Computed values

Formula	Space group	Method	Isotropic shear modulus [GPa]	Isotropic Young's modulus [GPa]	Isotropic Poisson's ratio	Elastic constant C11 [GPa]	Elastic constant C12 [GPa]	Elastic constant C13 [GPa]	measured
scheelite LiGdF4	-	BLYP	30.8	80.9	0.312	105	46.3	53.6	-
Rb2CuCl4	#64	MS2	8.44	21.8	0.292	41.5	11.1	11.1	-
LaPO4	P21/c	HSEsol	56.8	147	0.297	267	75.9	72.9	shear modulus 52 GPa (monazite), Young's modulus 133 GPa (polycrystal), Poisson's ratio 0.28 (monazite)
EuO	Fm-3m	r²SCAN+rVV10	67.6	168	0.245	232	49.4	49.4	C11 192 GPa (single crystal, 78 K, ultrasonic velocities), C12 42.5 GPa (single crystal, 78 K, ultrasonic velocities)
delafossite CoPdO2	#166	HSE06+D3	107	279	0.312	378	141	143	-
NaCl	-	LAK	18.8	47.1	0.254	70.2	12.9	12.9	shear modulus 14.4 GPa (298 K), Young's modulus 40 GPa (rock salt), Poisson's ratio 0.243 (298.15 K), C11 48.7 GPa (single crystal, 298 K, adiabatic), C12 11.2 GPa (at 4.2 K, on a single crystal)
diamond-cubic Ge	Fd-3m	B3LYP	52.6	123	0.166	114	34.6	34.6	shear modulus 56.4 GPa (treated as isotropic solid), Young's modulus 131.6 GPa (isotropic aggregate from single-crystal data), Poisson's ratio 0.28, C11 128.9 GPa (cubic, single crystal), C12 48.3 GPa (single crystal, 298 K, adiabatic)
TbB4	P4/mbm	HSE06	155	365	0.176	474	76.9	32.3	-
scheelite-type BaWO4	-	revPBE	20.7	54.2	0.310	78.2	37.5	33.0	-
CeS	#225	r²SCAN+D4	45.8	114	0.250	202	13.2	13.2	-
CaPtO3	Cmcm	revTPSS	74.7	194	0.298	346	97.4	67.5	-
monazite-(Nd) (NdPO4)	-	LAK	59.5	154	0.297	264	74.3	77.7	shear modulus 61 GPa (monazite), Young's modulus 157 GPa (monazite)
calcite-type MgCO3	-	HSE06	68.5	171	0.248	260	76.4	57.0	shear modulus 68 GPa (Voigt-Reuss-Hill average of ultrasonic constants), Young's modulus 169.7 GPa (magnesite), Poisson's ratio 0.247 (magnesite), C11 259 GPa (magnesite, 298 K), C12 75.6 GPa (magnesite), C13 58.8 GPa (magnesite)
monoclinic ZrO2	-	PBE0	95.7	249	0.300	342	178	105	shear modulus 96.5 GPa (monoclinic), Young's modulus 240 GPa (monoclinic, ceramic), Poisson's ratio 0.3 (monoclinic, ceramic)
K2Cd(CN)4	#227	BLYP	3.72	10.2	0.373	19.2	10.5	10.5	-
rock salt NbC	#225	revPBE	200	490	0.222	642	120	120	shear modulus 182 GPa, Young's modulus 580 GPa, Poisson's ratio 0.227, C11 620 GPa (rock salt, single crystal), C12 200 GPa (rock salt, single crystal)
rutile-type FeF2	-	r²SCANh	35.7	96.9	0.357	129	101	96.2	C11 126.5 GPa (1.5 K), C12 98.72 GPa (1.5 K), C13 88.81 GPa (298 K)
sphalerite-type CdSe	-	rev-vdW-DF2	14.0	38.3	0.367	58.4	42.8	42.8	CdSe (F-43m): Young's modulus 53 GPa (film, on GaSb (211)B substrate, nanoindentation); CdSe (P63mc): shear modulus 15.3 GPa, Poisson's ratio 0.37
C14 Laves phase TiCr2	-	PBE+D3	77.1	206	0.337	337	148	155	-
Mn2Al3Si3O11(OH)3	#11	revPBE	66.1	166	0.257	181	74.4	69.3	-
antifluorite Be2B	-	vdW-DF2	115	273	0.185	259	86.8	86.8	shear modulus 123 GPa (ceramic, ultrasonic velocity)
GaN	-	PBE+D3	105	264	0.257	334	122	87.0	shear modulus 123 GPa (isotropic average of measured elastic constants), Young's modulus 287 GPa (wurtzite), Poisson's ratio 0.18 (single crystal, 298 K), C11 377 GPa (hexagonal, single crystal), C12 145 GPa (single crystal, 300 K), C13 92 GPa (wurtzite, single crystal, 303 K, resonant ultrasound spectroscopy with laser-Doppler interferometry)
Y3Fe5O12	#230	r²SCAN	76.0	198	0.304	271	117	117	shear modulus 78.33 GPa (garnet, cubic, 293 K, Hill average of single-crystal constants, ultrasonic pulse), Young's modulus 200.5 GPa (polycrystal, 295 K), Poisson's ratio 0.29, C11 269 GPa (garnet, single crystal, 298 K), C12 107.7 GPa (garnet, single crystal, 300 K)
YAlO3	Pnma	r²SCAN+D4	128	319	0.250	322	139	134	-